Computed values

| formula | space group | case | functional | remark | result | expt. |
|---|---|---|---|---|---|---|
| Mo₃Al₂Cu₃ | No. 115 | - | WC | - | volume 14 Å³/atom | - |
| LaYO₃ | No. 194 | - | HSE06 | - | density 5.518 g/cm³; mean distance to the nearest neighbour 2.258 Å; lattice constant a 3.842 Å; lattice constant c 12.99 Å; mean distance from the Y site to its 5 nearest neighbours 2.213 Å | - |
| Sr₃Ga₂As₄ | No. 12 | at the lattice parameters of Sr₃In₂As₄ | AM05 | - | density of states within about 0.2 eV of the Fermi level 0.070 states/eV per atom | - |
| HfV3S3Se5 | Pm | on the lattice of HfPt3S3Se5 | PBEsol+DMFT | - | largest lasting moment of a d shell in the paramagnet 1.372 μB; largest instantaneous moment of a d shell 2.089 μB; mass enhancement of the quasiparticles 2.197 | - |
| SrRhCoP₂ | No. 119 | - | MS-PBEl | - | energy of formation -0.8 eV/atom | - |
| Na | Im-3m | -2.25% biaxial strain in the (111) plane | PBEsol | doubtful: the k-mesh, or the interpolation on it, may be too coarse | volume 35 Å³/atom | unstrained Na (Im-3m): volume = 39.49 Å³/atom (293 K, diffraction) |
| Nb₃VGa₂C₂ | No. 156 | - | SevenNet-0 (machine-learned potential) | - | energy of formation -0.5 eV/atom | - |
| In₄P₃Bi | No. 215 | - | PBEsol | - | energy of formation -0.1 eV/atom | - |
| SnSi₃O₈ | No. 47 | at the lattice parameters of GeSi₃O₈ | HSE06+BSE | - | refractive index at 589 nm with excitons 1.837 | - |
| TiVC₂ | No. 166 | - | LDA | - | resistivity times mean free path, ρλ (in the basal plane) 10.86 10⁻¹⁶ Ω m²; resistivity times mean free path, ρλ (along c) 9.958 10⁻¹⁶ Ω m² | - |
| SrInAlTe₂Se₂ | No. 30 | - | PET-MAD-S 1.6 (machine-learned potential) | - | transverse speed of sound in a polycrystal 1.782 km/s; elastic Debye temperature 185.1 K | - |
| 3R-ScCuO₂ | - | - | HISS | - | computed band gap 4.3 eV | optical gap = 3.88 eV (3-layer polytype, powder, UV-vis absorption spectra) |
| CrB-type VB | Cmcm | - | SCAN+rVV10 | - | energy of formation -0.9 eV/atom | formation enthalpy = -33.1 kcal/mol (298 K) |
| ReCoB₂ | No. 38 | - | HSE06 | without LO-TO splitting | top optical phonon 748 cm-1 | - |
| Zn₂SeCl₂ | No. 164 | - | r2SCAN+D3(BJ) | doubtful | hole mass (harmonic mean over directions) 0.424 m_e | - |
| HfMoSi2C4 | P3m1 | -1% biaxial strain in the (0001) plane | SevenNet-l3i5 (machine-learned potential) | - | lowest optical phonon at the zone centre (negative if imaginary) 54.52 cm⁻¹ | - |
| IrO2 | P42/mnm | +2% uniaxial strain along [100] | OFR2 | - | density of states within about 0.2 eV of the Fermi level 0.503 states/eV per atom; energy relative to the unstrained cell 1.145 meV/atom; uniaxial stress, positive in tension 1.798 GPa | - |
| ScBiV₂O₈ | No. 119 | - | PBEsol | - | hole mass (harmonic mean over directions) 1.075 m_e; shear modulus (Hill average) 44.61 GPa; Young's modulus (Hill average) 120.6 GPa; highest zone-centre vibration of the computed cell 895.8 cm⁻¹; energy of mixing from BiVO4 and ScVO4 in the I41/amd structure 33.79 meV/atom; Poisson's ratio (Hill average) 0.352 | - |
| TiIrRhCu | Pmmm | - | r²SCAN | - | electron-phonon coupling constant λ 0.450; electrons' mean free path at 300 K 3.738 nm | - |
| SrAgIn₂Sn | No. 107 | - | PBEsol | - | bulk modulus 51 GPa | - |
| TlSe-type InGaSe2 | I4/mcm | - | PET-OMAD-S (machine-learned potential) | - | energy of formation -0.5 eV/atom | - |
| Mg3ZnSe3Te | Pm | - | r²SCAN | - | mean distance from the Mg site to its 4 nearest neighbours 2.618 Å | - |
| InAlP₂ | No. 156 | ε_biax = +1.5% in the (0001) plane | GFN1-xTB (tight binding) | - | energy relative to the unstrained cell 4.363 meV/atom; mean in-plane stress, positive in tension 1.962 GPa | - |
| Nb2WMo | C2/m | - | PET-MAD-S 1.6 (machine-learned potential) | without LO-TO splitting | top optical phonon 215 cm-1 | - |